Calculated properties

Q: What does HISS give for the (001) surface of Cs2AgCl [Cmcm] (9.8 Å film)?
A: The calculated band gap is 0.33 eV.

Task: estimate the TM result for CuPd₂Hf [No. 123].
Answer: calculated band gap 0.00 eV

Q: What does HSE06 give for Pd₅NiCo₆Fe₄ [No. 2]?
A: The calculated band gap is 0.00 eV.

Q: What does HSE06 give for AuPd₃Ni₃La₂ [No. 8]?
A: The calculated band gap is 0.00 eV.

Q: What does LDA give for a (11-20) film of Mn2FeCo (about 7 Å thick, with Ni for the outermost Mn) (remark: doubtful)?
A: The calculated band gap is 0.00 eV.

Q: What does r2SCAN give for a (112̄0)-oriented surface of Ga₃InN₂Sb₂ [No. 160] (9.5 Å slab) (remark: doubtful: the gap is so narrow that the bands may be crossed or inverted)?
A: The calculated band gap is 0.08 eV.

Task: estimate the r2SCAN+SOC result for a (110)-oriented surface of ZnYMgCa [No. 99] (5.0 Å slab).
Answer: calculated band gap 0.00 eV

Q: What does HISS give for a (112̄0) surface slab of RuRbF₆ (~8 Å thick, outermost F replaced by Cl)?
A: The calculated band gap is 3.22 eV.

Task: estimate the HISS result for filled Re3B-type V₃PN.
Answer: calculated band gap 0.00 eV
In the lab, it shows a band gap of 0 eV (filled Re3B type, a metal, no gap).

Task: estimate the MS1 result for a (101̄0)-oriented surface of Ag₂AuLa₆ [No. 164] (9.4 Å slab).
Answer: calculated band gap 0.00 eV

Q: What does HSE06 give for GaNiRuMg [No. 216]?
A: The calculated band gap is 0.00 eV.

Task: estimate the HSE12s result for Ni₃K₂S₄ [No. 70].
Answer: calculated band gap 2.70 eV

Q: What does HSE06 give for the (100) surface of Cu2AlTeSe2 [Cmc21] (5.9 Å film)?
A: The calculated band gap is 0.00 eV.

Q: What does HSE06 give for ScVP2O8 [C2/m]?
A: The calculated band gap is 3.39 eV.

Task: estimate the HSE06 result for a (101) film of Ta2Al (about 10 Å thick, with Co for the outermost Al).
Answer: calculated band gap 0.00 eV

Q: What does HSE12s give for Co₃PdSiGe₃ [No. 8]?
A: The calculated band gap is 0.00 eV.

Task: estimate the HSE06 result for a (010)-oriented surface of Ni₃Sb₂As₂ [No. 14] (6.4 Å slab).
Answer: calculated band gap 0.00 eV

Q: What does HSE12s give for a (010)-oriented surface of Cu₂Mg₅Ca [No. 71] (12.3 Å slab)?
A: The calculated band gap is 0.00 eV.

Task: estimate the SCAN+rVV10 result for the (100) surface of BaAlSiF [P4/nmm] (12.6 Å film) (remark: doubtful: the gap is so narrow that the bands may be crossed or inverted).
Answer: calculated band gap 0.04 eV

Q: What does r2SCAN give for a (101̄1)-oriented surface of InAu₂Mg₄ [No. 166] (4.0 Å slab)?
A: The calculated band gap is 0.00 eV.

Task: estimate the HSE06 result for a (100)-oriented surface of NiScSi₃ [No. 65] (5.7 Å slab).
Answer: calculated band gap 0.00 eV

Task: estimate the HISS result for a (112̄0)-oriented surface of CdBeSSe [No. 156] (13.3 Å slab).
Answer: calculated band gap 2.86 eV

Q: What does HISS give for MgLaPd2 [R-3m]?
A: The calculated band gap is 0.00 eV.

Task: estimate the sX-LDA result for Li2CaMgBr6 [R3].
Answer: calculated band gap 5.02 eV

Task: estimate the r2SCAN result for a (101̄0)-oriented surface of AlTi₂ [No. 194] (15.6 Å slab).
Answer: calculated band gap 0.00 eV

Task: estimate the HSE03 result for SnPb₄S₄Se [No. 8].
Answer: calculated band gap 0.53 eV

Task: estimate the HSE06 result for a (001)-oriented surface of SnCu₂In₂ [No. 15] (8.6 Å slab).
Answer: calculated band gap 0.00 eV

Q: What does HSEsol give for a (110)-oriented surface of zircon VDyO₄ (5.0 Å slab)?
A: The calculated band gap is 4.55 eV.
As measured, bulk VDyO4 (I41/amd) has a band gap of 3.65 eV (powder, diffuse reflectance).

Task: estimate the LAK result for pyrochlore Sc₂Si₂O₇.
Answer: calculated band gap 4.51 eV

Q: What does r2SCAN give for a (112̄0)-oriented surface of AgF₂H [No. 166] (3.7 Å slab)?
A: The calculated band gap is 2.95 eV.

Task: estimate the LDA result for W₃Ta₅ [No. 229].
Answer: calculated band gap 0.00 eV

Q: What does r2SCAN give for a (001)-oriented surface of NiPd₄Fe₄ [No. 139] (3.6 Å slab)?
A: The calculated band gap is 0.00 eV.